Calculated properties

We ran optB88-vdW on rhombohedral AgCd2Ga (space group R3m, no. 160) (cell parameters taken from AgZn2Ga) and found that its density of states within about 0.2 eV of the Fermi level is 0.256 states/eV per atom and its mean Fermi velocity is 10.64 10⁵ m/s.
We ran r²SCAN+D3(BJ) on MgZn2S3 (space group Cmc21) and found that its mean electronic relative permittivity is 4.766 and its long-wavelength refractive index (mean over directions) is 2.183.
When 1T-niobium ditelluride (P = 2 GPa) is calculated with BEEF-vdW (remark: without LO-TO splitting), the highest zone-center phonon frequency is 258 cm⁻¹. Measurements on NbTe2 (monoclinic distorted 1T, C2/m) at ambient pressure find a highest zone-centre phonon of 254.1 cm⁻¹ (Raman spectroscopy).
When rhombohedral Rb5CuSbAs (space group R3m, no. 160) (cell parameters taken from Cs5CuSbAs) is calculated with DFT-HSE06 (remark: without LO-TO splitting), the highest zone-center phonon frequency is 234 cm⁻¹.
We ran DFT-HSE06 on RbCdCl3 (space group P63/mmc) (+1.5% biaxial strain in the (10-10) plane, other dimensions held) (remark: without LO-TO splitting) and found that its highest zone-center phonon frequency is 247 cm⁻¹.
We ran vdW-DF2 on RhCu2In (space group I-4m2) and found that its formation energy is -0.1 eV per atom.
We ran PET-MAD-S 1.6 (machine-learned potential) on cubic Pt2CuLi (space group Fm-3m, no. 225) and found that its bulk modulus is 161 GPa.
We ran rVV10 on trigonal ZrMo2S8 (space group P-3m1, no. 164) and found that its formation energy is -0.7 eV per atom.
We ran DFT-PBEsol on rhombohedral ordered Zn0.25Hg0.75S0.5Te0.5 (space group R3m, no. 160) and found that its theoretical band gap is 0.0 eV.
We ran SevenNet-l3i5 (machine-learned potential) on monoclinic Cs2MgPbSe2S2 (space group C2, no. 5) and found that its volume is 35 Å³ per atom.
When tetragonal vanadium oxyphosphate (space group P4/nmm, no. 129) is calculated with HSE06+D3, the volume is 12 Å³ per atom. In the lab, VPO5 (Pnma) shows a volume of 11.87 Å³/atom (diffraction).
We ran BEEF-vdW on GeSi6C (space group R3m) and found that its density of states within about 0.2 eV of the Fermi level is 0.042 states/eV per atom.
When orthorhombic ZnAlNO (space group Pca2_1, no. 29) is calculated with SevenNet-l3i5 (machine-learned potential), the volume is 11 Å³ per atom.
When CaLaPdZn2 (space group Imm2) (+2.4% biaxial strain in the (100) plane) is calculated with MGGAC, the density of states within about 0.2 eV of the Fermi level is 0.710 states/eV per atom.
We ran HSE06+D3(BJ) on monoclinic TeSe3O8 (space group Pm, no. 6) and found that its volume is 14 Å³ per atom.
We ran RS-DDH+SOC on triclinic InBiTa2O8 (space group P-1, no. 2) (ε_biax = +1.6% in the (001) plane) and found that its theoretical band gap is 4.5 eV.
We ran DFT-PBEsol on cubic HfMn4Zn (space group F-43m, no. 216) and found that its volume is 13 Å³ per atom.
When orthorhombic ordered PbSe0.8Te0.2 (space group Immm, no. 71) is calculated with DFT-r2SCAN, the formation energy is -0.6 eV per atom.
When monoclinic zinc tungstate (space group P2/c, no. 13) (+2.4% [001] uniaxial strain) is calculated with SevenNet-0 (machine-learned potential), the energy relative to the unstrained cell is 3.294 meV/atom and the uniaxial stress, positive in tension is 3.827 GPa.
When trigonal Hf3S2Se3Te (space group P3m1, no. 156) is calculated with r²SCAN+D3(BJ), the formation energy is -1.6 eV per atom.
We ran DFT (LDA) on cubic SrAu2 (space group Fd-3m, no. 227) (cell parameters taken from SrPd2) and found that its density of states within about 0.2 eV of the Fermi level is 0.511 states/eV per atom.
We ran N12 on rhombohedral B5N2P2Sb (space group R3m, no. 160) (remark: doubtful: it relaxed to a cell whose proportions differ from the given one's by over 8%) and found that its formation energy is 0.1 eV per atom.
When Sc3GaO (space group P63/mmc) is calculated with DFT-PBEsol, the lowest optical phonon at the zone centre (negative if imaginary) is 79.74 cm⁻¹.
We ran DFT-HSE06 on orthorhombic SrMgSi (space group Pnma, no. 62) and found that its theoretical band gap is 0.4 eV.